Q: What does r²SCAN give for trigonal AgCo3CrSe5 (P3m1)?
A: The theoretical smallest direct band-gap energy E_g,dir is 0.31 eV.

Q: What does r²SCAN give for orthorhombic YMnFe (Imma)?
A: The net magnetization is 0.00 μB per atom.

Task: estimate the r²SCAN result for monoclinic Mg5FeGe3 (C2/m).
Answer: mass density 3.55 g/cm^3, energy above the lowest-energy combination of other phases 127 meV per atom, energy of cohesion 2.94 eV atom⁻¹ and electronic DOS g(E_F) 0.08 per eV per atom

Experiment gives BiTe (P-3m1) a formation enthalpy of -34 kJ/mol (298 K, EMF of concentration cells).
Task: estimate the r2SCAN+rVV10 result for tsumoite (BiTe).
Answer: formation energy -0.23 eV atom⁻¹

Q: What does HSE give for NaCuS (Pnma)?
A: The theoretical smallest direct band-gap energy E_g,dir is 1.61 eV and the mass density is 4.04 g/cm^3.

Task: estimate the r2SCAN0 result for cubic LuScF6 (Fm-3m).
Answer: net magnetization 0.00 μB per atom

Task: estimate the r2SCAN+rVV10 result for rhombohedral Ag3Te4Cl (R3m).
Answer: mass density 5.65 g/cm^3, energy above the lowest-energy combination of other phases 77 meV per atom and energy of cohesion 2.73 eV atom⁻¹

Q: What does r²SCAN give for monoclinic V2Mo3SiB2 (C2)?
A: The atomic volume is 11.9 Å³ per atom.

Task: estimate the r2SCAN+U result for Cr3O8 (Pnnm).
Answer: mass density 3.08 g/cm^3 and energy above the lowest-energy combination of other phases 54 meV per atom

Task: estimate the GGA-PBE result for monoclinic AgAuF8 (C2/m).
Answer: site magnetic moment (max.) 0.60 μ_B and μ_0M 0.13 T

Task: estimate the GGA-PBE result for SrMg2As2 (P-3m1).
Answer: net magnetization 0.00 μB per atom

Q: What does r2SCAN+rVV10 give for perovskite RbMnF3 (Pm-3m)?
A: The formation energy is -3.04 eV atom⁻¹.

Task: estimate the r²SCAN result for tetragonal MnPd2Zn (I4/mmm).
Answer: formation energy -0.57 eV atom⁻¹

Task: estimate the r²SCAN result for monoclinic NaMnTe2 (Pc).
Answer: theoretical band gap E_g 0.00 eV

In experiments on Ta2N (phase not stated), the bulk modulus is 360 GPa.
Q: What does r²SCAN give for trigonal Ta2N (P-31m)?
A: The incompressibility is 302 GPa.

Task: estimate the r²SCAN result for ThReSi3 (I4mm).
Answer: net magnetization 0.00 μB per atom